DFT results

According to r2SCAN, Na3Mn2Ag2O6 [P-31m] has a net spin moment of 0.00 Bohr magnetons per atom.

At the PET-OMAD-S (machine-learned potential) level, Hf3ZrMo8 [R3m] ((0001) in-plane biaxial strain of +1.6%) shows an energy relative to the unstrained structure of 5.963 meV/atom and a mean biaxial stress (tension positive) of 3.432 GPa.

At the PW91 level, vacancy-ordered double perovskite Cs2SnCl6 shows a mean atomic volume of 34.1 A^3/atom. Experiment gives it a volume of 30.78 Å³/atom (diffraction).

At the PBEsol level, InGaSTe [Pmn21] (under uniaxial strain of -1.5% in the [100] direction) shows a calculated E_g (direct) of 1.101 eV.

At the PBE level, Hf2TiN3 [Immm] ((001) in-plane biaxial strain of -1.6%) shows a density of electronic states g(E) within roughly 0.2 eV on either side of the Fermi level of 0.377 states/eV per atom, an energy relative to the unstrained structure of 9.740 meV/atom and a mean biaxial stress (tension positive) of -8.911 GPa.

According to PBE+D3(BJ), SnReS4 [P-6m2] has an elastic stiffness constant C33 of 51.15 GPa, an elastic stiffness constant C44 of 1.51 GPa and a Hill-averaged Poisson ratio of 0.383.

According to HSE06@PBE, Al2CH2 [I-4m2] has a calculated E_g (direct) of 2.829 eV.

According to PBE, ZrN [Fm-3m] (keeping the TiN lattice) has a density of electronic states g(E) within roughly 0.2 eV on either side of the Fermi level of 0.252 states/eV per atom and an average v_F of 12.43 10⁵ m/s.

At the PBEsol level, a two-dimensional crystal of W2MoS5Se (+0.5% uniaxial strain along the shortest lattice vector) (remark: doubtful) shows an ionization potential of 5.83 eV.

According to PBE, CrFe4As2 [P42/mnm] has a net spin moment of 1.40 Bohr magnetons per atom.

At the HSE06@PBE level, CdSnZnO3 [Pmm2] shows a calculated E_g (direct) of 1.519 eV.

According to r2SCAN, a two-dimensional crystal of TiSnSSe3 (+3% uniaxial strain along the shortest lattice vector) has a calculated band gap E_g of 0.00 eV.